First-principles data

formula	symmetry	system	theory	result	measured
LiNbIrTl	F-43m	-	HSE06	calculated smallest valence-to-conduction band gap at the same k-point 1.561 eV	-
CdSnF6	P312	-	r2SCAN+D3(BJ)	calculated smallest valence-to-conduction band gap at the same k-point 5.059 eV	-
ordered MgS0.25Se0.75	Pm-3m	uniaxial strain ∥ [110]: +1.6%, transverse dimensions constant	DSH	calculated smallest valence-to-conduction band gap at the same k-point 2.965 eV	-
yttrium fluoroselenide	P-6m2	-	LAK	calculated smallest valence-to-conduction band gap at the same k-point 2.110 eV	-
HfZr2PbO8	I-42m	-	mTASK	calculated smallest valence-to-conduction band gap at the same k-point 3.228 eV	-
boron arsenide	R-3m	-	GW (G0W0 from PBEsol)	calculated smallest valence-to-conduction band gap at the same k-point 2.734 eV	BAs (F-43m): smallest direct gap = 4.12 eV (298 K, ellipsometry)
CsScSTe	R3m	-	r2SCANh	calculated smallest valence-to-conduction band gap at the same k-point 2.243 eV	-
MgNb2O6	Amm2	-	vdW-DF3-opt2	calculated smallest valence-to-conduction band gap at the same k-point 3.519 eV	MgNb2O6 (Pbcn): optical gap = 4.2 eV (single crystal, 15 K, optical absorption edge)
TiPt2Se5Te	Cm	-	HSE06+D3(BJ)	calculated smallest valence-to-conduction band gap at the same k-point 0.640 eV	-
barium hexafluoronickelate(IV)	R-3m	+1% strain applied along the [1-100] axis	vdW-DF3-opt2	calculated smallest valence-to-conduction band gap at the same k-point 1.335 eV	-
SrCa5P3At3	Cm	at 6 gigapascals	HSE06	calculated smallest valence-to-conduction band gap at the same k-point 2.461 eV	-
ZrSn2S4Se2	Cm	biaxially strained by +1.5% in the (010) plane	HSE06+D3(BJ)	calculated smallest valence-to-conduction band gap at the same k-point 1.653 eV; strain energy per atom 2.672 meV/atom; avg. in-plane stress (+ = tension) 1.208 GPa	-
MgBe2As2	P-3m1	-	HLE17	calculated smallest valence-to-conduction band gap at the same k-point 2.908 eV	-
In3GaSeS3	Pm	-3% biaxial strain in the (001) plane	HSE06	calculated smallest valence-to-conduction band gap at the same k-point 2.549 eV; strain energy per atom 6.507 meV/atom; avg. in-plane stress (+ = tension) -1.428 GPa	-
BaIn2P2	P63/mmc	-	HSE06	calculated smallest valence-to-conduction band gap at the same k-point 0.740 eV	-
SnSi5C6	P3m1	biaxially strained by -2.4% in the (0001) plane	GLLB-SC	calculated smallest valence-to-conduction band gap at the same k-point 2.678 eV	-
LiHSe	Cc	+0.8% uniaxial strain along [001]	HSE06	calculated smallest valence-to-conduction band gap at the same k-point 3.856 eV; strain energy per atom 0.097 meV/atom; uniaxial tensile stress (negative in compression) 0.208 GPa	-
AgPSnS4	Imma	-	HSE06	calculated smallest valence-to-conduction band gap at the same k-point 1.336 eV	-
LiLuS2	P-3m1	-	HSE06	calculated smallest valence-to-conduction band gap at the same k-point 3.772 eV	-
Ga5P3As2	Cm	at 2 GPa	B3LYP	calculated smallest valence-to-conduction band gap at the same k-point 2.614 eV	GaP0.6As0.4 (alloy, F-43m): smallest direct gap = 2.16 eV (polycrystal, 1e+17 carriers per cm³, 300 K, electroreflectance)
3R-WS2	R3m	-1.6% uniaxial strain along [1-100]	DD-RSH-CAM	calculated smallest valence-to-conduction band gap at the same k-point 2.591 eV	unstrained WS2 (3R, R3m): smallest direct gap = 2.06 eV (77 K, A exciton transition energy, exciton binding not added)
RbAgH2Br4	I222	-	mTASK	calculated smallest valence-to-conduction band gap at the same k-point 5.358 eV	-
Cd2Zn2S3Te	P3m1	keeping the Mg2Zn2S3Te lattice	HSE06	calculated smallest valence-to-conduction band gap at the same k-point 0.525 eV	-
NbRuP	F-43m	-	HSE06	calculated smallest valence-to-conduction band gap at the same k-point 2.485 eV; hole eff. mass (directional harmonic avg.) 0.557 m_e; isotropic shear modulus μ (Hill approximation) 85.21 GPa; Young's modulus (Voigt–Reuss–Hill average) 227.2 GPa; stiffness matrix element C11 312.3 GPa; stiffness matrix element C12 184.2 GPa	-